K3ORb3S2 in Fmm2, no. 42
functional: DD-RSH-CAM
calculated Eg: 3.6 eV

HfIr2Zn in Fm-3m, no. 225
functional: HSE06 hybrid DFT
mean atomic volume: 15 Å^3/atom

HfIr6Sc4Ti in C2/m, no. 12, biaxially strained by +1% in the (100) plane, cell otherwise fixed
functional: HSE06 hybrid DFT
DOS within ~0.4 eV of EF: 0.258 states/eV per atom
energy relative to the unstrained structure: 4.633 meV/atom
⟨σ∥⟩ (tension positive): 4.500 GPa

VTi3C4 in Cmmm
functional: PET-OMat-S (machine-learned potential)
G_VRH: 180.1 GPa
polycrystalline Young's modulus (Hill): 437.6 GPa
ν_VRH: 0.215
isotropic aggregate VP: 9.857 km/s
isotropic aggregate VS: 5.939 km/s
elastic-constant Debye temperature TD: 911.8 K

Be3Se5TeZn3 in P3m1, no. 156
functional: PET-OMAD-S (machine-learned potential)
remark: without LO-TO splitting
top zone-centre optical mode: 534 cm^-1

γ-CuI in F-43m, at 0.5 GPa
functional: r2SCAN+D3(BJ)
mean atomic volume: 26 Å^3/atom
measured: CuI (F-43m) at ambient pressure: volume 29.08 Å³/atom (diffraction)

AsBN4Si in R3, no. 146
functional: r2SCAN+rVV10
remark: doubtful: it includes the strain energy of another functional's geometry
E_f: -0.6 eV atom⁻¹

beta-AuSe, under uniaxial strain of +1.5% in the [001] direction
functional: r2SCAN+D3(BJ)
mean atomic volume: 24 Å^3/atom
measured: unstrained AuSe (C2/m): volume 23.02 Å³/atom (diffraction)

Ag2CaSiTe4 in I-42m, no. 121
functional: TM
electron band mass: 0.20 m_e

MnCo3Ga4 in P4/mmm
functional: PET-OMat-S (machine-learned potential)
G_VRH: 64.66 GPa
polycrystalline Young's modulus (Hill): 169.3 GPa
C11: 234.8 GPa
C12: 91.83 GPa
C13: 128.1 GPa
C33: 170.3 GPa

Hg4Mg2S5Se in Cm, no. 8
functional: GGA-PBEsol
remark: doubtful: it relaxed to a cell whose proportions differ from the given one's by over 8%
E_f: -0.6 eV atom⁻¹

Al2GaV3Zn6 in C2/m, no. 12
functional: r2SCAN meta-GGA
mean atomic volume: 14 Å^3/atom

Cu2Mg2P4Sr3 in P-3m1, no. 164
functional: DFT-LDA
E_f: -0.9 eV atom⁻¹

N3Nb5V in Cm, no. 8
functional: PET-OMat-S (machine-learned potential)
bulk modulus: 237 GPa

GeO8SnZn4 in F-43m, no. 216
functional: PET-MAD-S 1.6 (machine-learned potential)
mean atomic volume: 11 Å^3/atom

SrBi2TiO6 in R3, at 4 GPa
functional: GGA-PBEsol
calculated Eg (direct): 2.845 eV

ordered Ga0.2Al0.8P in I-4, no. 82, biaxially strained by +1% in the (110) plane, cell otherwise fixed
functional: r2SCAN+D3(BJ)
calculated Eg: 1.9 eV

I2Se2Zr in C2/m, no. 12
functional: r2SCAN+D3(BJ)-ATM
E_f: -1.2 eV atom⁻¹

GaNb2P in R-3m, no. 166
functional: r2SCAN meta-GGA
E_f: -0.5 eV atom⁻¹

L12-ordered AgCu3
functional: DFT-LDA
bulk modulus: 175 GPa

Cs3O2S2Ta in Imm2, no. 44, at 2 gigapascals
functional: r2SCAN+D3(BJ)
remark: without LO-TO splitting
top zone-centre optical mode: 859 cm^-1

Al2Si2SO5 in Cm
functional: HSE06 hybrid DFT
mean atomic volume: 12 Å^3/atom

C2Fe2La in I4/mmm, no. 139, biaxial ε∥ = +1.5%, (001) plane
functional: PBEsol+DMFT
largest long-lived d-shell local moment in the paramagnetic state: 0.146 Bohr magnetons
largest instantaneous d-shell magnetic moment: 1.713 Bohr magnetons
quasiparticle mass enhancement: 1.226

Mg2OS in Cmmm, no. 65
functional: r2SCAN+D3(BJ)-ATM
εs: 6

Cu2MgPt in P4/mmm, no. 123
functional: r2SCAN meta-GGA
mean atomic volume: 14 Å^3/atom

As5BGa2In2 in I-4m2, no. 119, +4.5% strain along the [110] axis, no transverse cell relaxation
functional: PET-OMAD-S (machine-learned potential)
lowest ω_opt(Γ) (< 0 if imaginary): 45.24 cm^-1

In2Pt in Fm-3m, no. 225, strained +3% in shear between [110] and [001]
functional: SevenNet-l3i5 (machine-learned potential)
remark: without LO-TO splitting
top zone-centre optical mode: 120 cm^-1

Ni5SbTe2 in I4/mmm, no. 139
functional: DFT-LDA
mean atomic volume: 16 Å^3/atom

CoTe5 in P2/m, no. 10, at 2 gigapascals
functional: PBEsol+SOC
calculated Eg: 0.0 eV

Cs3KO6Pb4 in R3, no. 146
functional: MACE-MPA-0 (machine-learned potential)
bulk modulus: 19 GPa

CuTiW in P4/nmm, no. 129
functional: EAM (force field)
bulk modulus: 146 GPa

Ga6LaPd in P4/mmm, no. 123
functional: HSE06 hybrid DFT
calculated Eg: 0.0 eV